PBE+D2 predicts that RbKZn2F6 (Fm-3m) has a mean electronic dielectric constant ε_∞ of 2.422, a static refractive index n(0) averaged over directions of 1.556 and a signed birefringence (n_ε − n_ω) of 0.000.

PET-OMAD-S+D3(BJ) (machine-learned potential) gives Va_N^{0} (next to 3 In and 3 Sc) in ScInN2 (R-3m) (vs. pure elements, 32 atoms/cell) an E_f of 2.58 eV.

EAM (force field) predicts that the (001) surface of CoAl2 (I4/mmm) (16.6 Å thick) has a surface energy per unit area of 1.16 J/m2.

r2SCAN gives ZnCdP2O7 (C2) a calculated energy band gap of 3.84 eV.

PBE+D3(BJ) predicts that In4Sb3As (P-43m) has a V/N of 33.7 Å³ per atom.

PBE gives magnesium metasilicate (MgSiO3) (R3c) a V/N of 8.7 Å³ per atom. In the lab, MgSiO3 (Pbca) shows a volume of 10.39 Å³/atom (diffraction).

LDA predicts that the (100) surface of marcasite-type RuAs2 (Pnnm) (10.9 Å film) (remark: doubtful: it includes the strain energy of another functional's geometry) has a surface energy per unit area of 2.45 J/m2.

PBEsol gives Va_H^{0} (14-fold site) in La2H5 (I41/amd) (calculated in a cell of 28 atoms) an average outward displacement of the defect's nearest neighbors of -0.023 Å and a maximum atomic displacement in the host lattice of 0.066 Å.

PBEsol predicts that HfZrSi2O8 (I-4m2) has a calculated widest DOS gap near the Fermi level E_F of 4.609 eV and a calculated gap between the highest occupied and lowest unoccupied levels of 4.609 eV.

WC gives Va_Au^{0} in PdAu (R-3m) (biaxially strained by +0.8% in the (0001) plane ({111} in cubic notation), cell of 32 atoms, gold-rich conditions) (remark: doubtful: it includes the strain energy of another functional's geometry) an E_f of 1.49 eV.

optB86b-vdW gives the (110) surface of PtAgCuZn (Pmm2) (11.2 Å thick) (remark: doubtful: it includes the strain energy of another functional's geometry) a surface energy per unit area of 1.33 J/m2.

PBEsol predicts that Ta2Pt2SSe7 (Pm) (remark: doubtful: it includes the strain energy of another functional's geometry) has a formation energy per atom of -0.56 eV atom⁻¹.